1. hexagonal zinc telluride in P6<sub>3</sub>mc: DFT-PBE elastic constant C33 87.52 GPa, elastic constant C44 18.48 GPa, Poisson's ratio (Hill average) 0.281, longitudinal speed of sound in a polycrystal 3.647 km/s, transverse speed of sound in a polycrystal 2.014 km/s, elastic Debye temperature 216.1 K; vs observed: ZnTe (F-43m): Poisson's ratio 0.3 (isotropic average of measured elastic constants), longitudinal speed of sound 3.8 km/s (298 K), Debye temperature 219.3 K (calorimetric, extrapolated to 0 K)